Q: What does Boltzmann equation in r2SCAN give for beta-NaFeO2-type lithium gallium sulfide?
A: The Wigner coherence term as a fraction of the total lattice thermal conductivity at 300 K (r2SCAN, Boltzmann transport) is 1.00 %, the κL anisotropy (max/min) at 300 K from the r²SCAN phonon BTE is 1.26, the 300 K lattice thermal conductivity (LTC) in the lowest-κ direction from r2SCAN Boltzmann transport calculations is 10.68 W/(m·K), the average relative linewidth ⟨Γ/ω⟩ at 300 K from the r2SCAN phonon Boltzmann equation is 0.90 % and the orientationally averaged κ_lat at 300 K from r2SCAN is 11.9 W/(m·K).
In experiments on LiGaS2 (Pna21), the thermal conductivity is 9.108 W/(m K) (along b, 296.7 K, laser flash).